Compound & Symmetry & Case & Theory & Remark & Result & experiment \\
\hline
tetragonal Ba2 In2 Mn1 O6 & I4/mmm & - & GGA-PBEsol & - & net magnetic moment μ 0.37 Bohr magnetons per atom & - \\
monoclinic La1 Mg2 Nb1 O6 & C2/m & - & MACE-MPA-0 (machine-learned potential) & - & lowest zone-centre optic mode frequency (negative when imaginary) -136.0 cm⁻¹ & - \\
InSn & C2/m & - & MACE-MPA-0 (machine-learned potential) & doubtful & mean atomic volume 27.4 Å³ per atom & - \\
rhombohedral Al2 As1 Sb1 & R3m & - & PET-MAD-S 1.6 (machine-learned potential) & - & arithmetic mean of the Voigt and Reuss shear moduli 31.86 GPa; Hill-averaged Young's modulus 80.73 GPa; stiffness matrix element C11 103.1 GPa; stiffness matrix element C12 35.86 GPa; stiffness matrix element C13 31.16 GPa; stiffness matrix element C33 117.7 GPa & - \\
trigonal Cd1 Ge1 Mn2 O6 & P-3m1 & - & GGA-PBEsol & - & ρ 5.846 g/cm³; average distance from each atom to its closest neighbor 1.928 Å; unit-cell parameter a 3.302 Å; c-axis lattice parameter 11.76 Å; average nearest-neighbor distance at the 8-coordinate Ge site 2.253 Å & - \\
orthorhombic In1 N8 Sc6 Y1 & Cmmm & +3% biaxial strain in the (001) plane & GGA-PBE & - & maximum distance from Sc to its first-shell neighbors 2.374 Å; strain component in the direction normal to (001) -1.351 % & - \\
alpha-quartz SiO2 & - & +2% uniaxial strain along [0001], other dimensions held & GGA-PBEsol & without LO-TO splitting & highest phonon wavenumber at q = 0 (without LO–TO splitting) 1145 cm⁻¹ & unstrained SiO2 (P3221): highest zone-centre phonon 1157 cm⁻¹ (1.5 K, infrared reflectivity fit) \\
monoclinic Al2 Ga1 N3 & Cm & +1% biaxial strain in the (001) plane & GGA-PBE & - & maximum distance from Al to its first-shell neighbors 1.934 Å; strain component in the direction normal to (001) -0.680 % & - \\